According to PET-OMAD-S+D3(BJ) (machine-learned potential), MgCd5Te6 (#156) has a volume per atom of 32.8 Å3/atom. According to MACE-MPA-0 (machine-learned potential), CaRhO2S (#123) (remark: without LO-TO splitting) has a highest-frequency Γ mode without LO–TO splitting of 518 1/cm. According to PBEsol+D3(BJ), In4PAs2Sb (#38) has a ΔH_f of -0.08 eV atom⁻¹. According to MACE-MPA-0 (machine-learned potential), MgCdZn2Te4 (#8) has a bulk modulus K of 40 GPa. According to PET-OMat-S (machine-learned potential), Heusler MgNi2In (Fm-3m) has a volume per atom of 14.7 Å3/atom. At the mBJ level, rocksalt lead selenide shows a calculated E_g (direct) of 0.858 eV. In experiments on it, the smallest direct gap is 0.29 eV (rocksalt, 300 K). At the PBE level, CoCuAl3 (#156) shows a density of electronic states g(E) within roughly 0.2 eV on either side of the Fermi level of 0.273 states/eV per atom. At the PBEsol level, a two-dimensional structure of TiHf2S6 shows an average distance from each atom to its closest neighbor of 2.463 Å, a geometric thickness (center to center of the outermost atoms) of 2.943 Å, a unit-cell parameter a of 3.522 Å, a lattice constant b of 18.27 Å and a ⟨d_NN⟩ (Hf site, 6-fold coordination) of 2.516 Å. According to rigid-ion Morse (force field), SrCaTi2O6 (#121) (+1.6% biaxial strain in the (001) plane, other dimensions held) has an E_strain of 6.599 meV per atom and a half-trace of the in-plane stress tensor (compression negative) of 5.444 GPa. According to PBE+U, K5MnF9 (#26) has a volume per atom of 18.2 Å3/atom. At the PBE level, a two-dimensional structure of TeMoO6 (on the lattice of WMoO6) shows a workfunction of 8.03 eV. According to PBEsol, TiMo2NbO8 (#12) (remark: not the ground state) has a density of electronic states g(E) within roughly 0.4 eV on either side of the Fermi level of 0.614 states/eV per atom, a near-E_F spin polarization of 12.64 % and a highest spin magnetic moment among all atomic sites of 0.551 Bohr magnetons. According to GFN1-xTB (tight binding), SnSi4C5 (#160) (+3.6% biaxial strain in the (11-20) plane) has a calculated E_g (direct) of 2.167 eV. According to GFN1-xTB (tight binding), Ga7P6As (R3m) has a G_Hill of 37.81 GPa, a VRH Young's modulus of 95.44 GPa, a single-crystal elastic constant C11 of 123.3 GPa, a single-crystal elastic constant C12 of 42.21 GPa, a single-crystal elastic constant C13 of 34.53 GPa and a single-crystal elastic constant C33 of 132.0 GPa. At the PBE level, Lu2TaNbO8 (P2) shows a shortest Nb nearest-neighbour distance of 1.866 Å and a maximum first-shell Nb–neighbour separation r_max of 1.988 Å. At the PBEsol level, niobium nitride (NbN) (#225) shows a Poisson's ratio (Voigt–Reuss–Hill average) of 0.319, a longitudinal sound speed in the polycrystalline material of 7.836 km/s, a S-wave velocity of the polycrystalline material of 4.039 km/s and a θ_D from elastic constants of 616.0 K. Experimentally, it has a Poisson's ratio of 0.26 (sound velocity) and a Debye temperature of 363 K (calorimetric, heat capacity). Experimentally, NbN (hexagonal epsilon-NbN, P63/mmc) has a longitudinal speed of sound of 8.77 km/s (ceramic, 300 K, ultrasonic interferometry) and a transverse speed of sound of 4.91 km/s (ceramic, 300 K, ultrasonic interferometry).